Formula, Space group, Case, Theory, Remark, Result, measured
CuAu-ordered Ga2SbAs, P-4m2, "Sb-site C, in the growth regime where the defect forms most readily", r2SCAN+rVV10 with HSE06 band edges, -, "formation energy (charge 0, Fermi level at VBM) 1.90 eV; formation energy (charge -1, Fermi level at VBM) 1.92 eV", -
ScAl7N8, Cm, "Al vacancy, site 2a at 0.51 0 0.01", HSE06, further charges may be stable, (2+/3+) level relative to the valence band maximum 1.27 eV; (2+/3+) level's depth below the conduction band minimum 4.11 eV; (0/2+) level relative to the valence band maximum 1.36 eV; (0/2+) level's depth below the conduction band minimum 4.02 eV; (-/0) level relative to the valence band maximum 1.71 eV; (-/0) level's depth below the conduction band minimum 3.67 eV, -
Al2 Bi1 Sb1, I-42d, "vacant Bi site, in the growth regime where the defect forms most readily", r2SCAN+rVV10 with HSE06 band edges, further charges may be stable, "formation energy (charge +3, Fermi level at VBM) 3.11 eV; formation energy (charge +2, Fermi level at VBM) 3.02 eV; formation energy (charge +1, Fermi level at VBM) 2.72 eV; formation energy (charge 0, Fermi level at VBM) 3.27 eV; formation energy (charge -1, Fermi level at VBM) 3.66 eV; formation energy (charge -2, Fermi level at VBM) 4.49 eV", -
Al1 Cu1 Se4 Sn1, I-4, Sn-on-Cu antisite, r2SCAN+rVV10 with HSE06 band edges, further charges may be stable, "zero-phonon line for electron capture in charge state +2 1.18 eV; Franck–Condon relaxation energy on electron trapping by the +2 charge state 0.44 eV; mean phonon energy ħω for electron capture at q = +2 22 meV; classical NMP barrier (e⁻ capture, initial charge state +2) 0.31 eV; PL band maximum ħω_max for radiative capture of a CBM electron in charge state +2 0.74 eV; emission linewidth at 300 K for electron capture by the +2 charge state 0.37 eV", -
MnGaSn, I4/mmm, "(001) surface, ending in Sn over Ga", r2SCAN, -, direction-averaged surface stress (tensile positive) 1.2 N/m, -
AgC2N3, P3121, "(10-10) surface, ending in N over C, half a plane of C2N2, N, Ag and N, from the bulk band edges", r2SCAN+rVV10, -, electron affinity χ 3.28 eV, -
As1 P1 Sn1 Zn1, I212121, Zn-site Li, r2SCAN with HSE06 band edges, -, (-/0) level relative to the valence band maximum 0.02 eV; (-/0) level's depth below the conduction band minimum 1.12 eV, -
Na1 O8 Pr1 Se2, P-1, "O-site N, Wyckoff 2i, x = 0.27, y = 0.8, z = 0.98, at equilibrium with the decomposition phases", r2SCAN with HSE06 band edges, further charges may be stable, formation energy with the Fermi level at midgap 4.18 eV, -
Br1 Cu1 Hg1 Se1, Pmma, -, r2SCAN+rVV10, -, mean atomic volume 25.4 Å3/atom, volume = 25.45 Å³/atom (diffraction)
N4 Ti3 V1, Cmmm, "neutral vacant vanadium site, under vanadium-rich conditions", r2SCAN, -, unrelaxed formation energy E_f 2.72 eV; change in net magnetic moment 1.7 Bohr magnetons, -
rocksaline MgMoN2, -, "Mg vacancy hopping, ion charge: 2, path: the easiest", r2SCAN on a learned potential's paths, -, activation energy for migration 2.17 eV, -
P1 Ru1 Se1, P21/c, "Se-site As, in the growth regime where the defect forms most readily", r2SCAN with HSE06 band edges, further charges may be stable, "formation energy (charge -1, Fermi level at VBM) 0.87 eV", -
delafossite AgScO2(11-20) slab, -, AgScO2 termination above AgScO2, r2SCAN, -, direction-averaged surface stress (tensile positive) 0.1 N/m, -
Ra2SrSe3, P-3m1, "La on Ra's site, in the growth that favours it most", r2SCAN+rVV10 with HSE06 band edges, further charges may be stable, formation energy with the Fermi level at midgap -0.79 eV, -
Cs2NaErCl6, Fm-3m, Cl vacancy, HSE06, 4f levels left out, (0/+) level relative to the valence band maximum 5.09 eV; (0/+) level's depth below the conduction band minimum 1.62 eV; (-/0) level relative to the valence band maximum 5.97 eV; (-/0) level's depth below the conduction band minimum 0.74 eV, -
Zr2CO, R-3m, "(10-14) surface, ending in Zr2CO over Zr2CO", r2SCAN, -, direction-averaged surface stress (tensile positive) 3.0 N/m, -
K3 Na1 O6 Th2, C2/c, Na-site Ho, r2SCAN with HSE06 band edges, further charges may be stable; 4f levels left out, (+/2+) level relative to the valence band maximum 4.35 eV; (+/2+) level's depth below the conduction band minimum 0.92 eV, -
Al1 Pt2 Sr1 Ti1(001) slab, I-4m2, Sr termination above Pt, r2SCAN, -, E_vac − EF 2.03 eV, -
Cs2TeI6, Fm-3m, "Ba on Cs's site, in equilibrium with the phases into which the crystal would decompose", r2SCAN+rVV10 with HSE06 band edges, further charges may be stable, formation energy with the Fermi level at midgap 0.79 eV, -
F7 P1 Sn1, P1, "F-site S, on the 1a site, fractional coordinates 0.03, 0.95, 0.43", r2SCAN+rVV10 with HSE06 band edges, further charges may be stable, (-/0) level relative to the valence band maximum 2.38 eV; (-/0) level's depth below the conduction band minimum 3.86 eV, -
Ba4 O10 Sn3, I4/mmm, "Sn-site Al, on the 2a site, fractional coordinates 0, 0, 0", r2SCAN with HSE06 band edges, -, (-/0) level relative to the valence band maximum 1.05 eV; (-/0) level's depth below the conduction band minimum 2.07 eV, -
monoclinic HfO2, P21/c, Sc–Y complex (Sc_Hf–Y_Hf), HSE06, the host may rearrange around Sc_Hf–Y_Hf(+2); the host may rearrange around Sc_Hf–Y_Hf(+1), (+/2+) level relative to the valence band maximum 0.17 eV; (+/2+) level's depth below the conduction band minimum 5.52 eV, -
Ga1 Sc1 Sr2 Te5(100) slab, Cmc21, "Ga1 Sc1 Sr2 Te5 termination above Ga1 Sc1 Sr2 Te5, from the bulk band edges", r2SCAN+rVV10, -, electron affinity χ 3.89 eV, -
AgIn0.65Ga0.35Te2, I-42d, random alloy, r2SCAN+rVV10, -, heat of mixing 2.7 meV/atom; interaction parameter of mixing Ω_mix 0.047 eV per shared site; ρ 5.95 g/cm³; excess volume over the linear Vegard interpolation between end members 0.0 %, -